Simulation summary

## Ni₁₂AlAs₃ (#123)
PBEsol results
mean atomic volume: 11.0 Å³ per atom

## Sr2GaSe4 (P21/c)
rev-vdW-DF2 results
mean atomic volume: 27.9 Å³ per atom

## rock-salt SnSe (Fm-3m), +0.75% biaxial strain in the (111) plane
HSE06 results
mean atomic volume: 27.2 Å³ per atom
measured: unstrained SnSe (Fm-3m): volume 27.27 Å³/atom (diffraction)

## VNbMoRu3 (P4mm)
MACE-MPA-0 (machine-learned potential) results
mean atomic volume: 15.0 Å³ per atom

## Nb₆CoRh (#200)
PET-OMat-S (machine-learned potential) results
mean atomic volume: 16.9 Å³ per atom

## MgZnO₂ (#12), (001) biaxial strain, ε = +3%
PBEsol results
mean atomic volume: 9.9 Å³ per atom

## MgAu₂Zn₆ (#12)
PBEsol results
mean atomic volume: 15.7 Å³ per atom

## V₄CoNi₃Si₄ (#25), under 4 GPa pressure
PBEsol results
mean atomic volume: 13.0 Å³ per atom

## RaSrCaFeSe6 (F-43m)
r²SCAN+rVV10 results
mean atomic volume: 27.3 Å³ per atom

## Ag4Zn2SiGeSe4Te4 (C2)
HSE06 results
mean atomic volume: 27.6 Å³ per atom

## In₂GaAlN₄ (#44), (001) biaxial strain, ε = -1%
GFN1-xTB (tight binding) results
mean atomic volume: 15.0 Å³ per atom

## C₈H₆N₂S₆ (#14), under 1 GPa pressure
rVV10 results
mean atomic volume: 12.6 Å³ per atom
measured: C8H6N2S6 (P21/c) at ambient pressure: volume 13.60 Å³/atom (150 K, diffraction)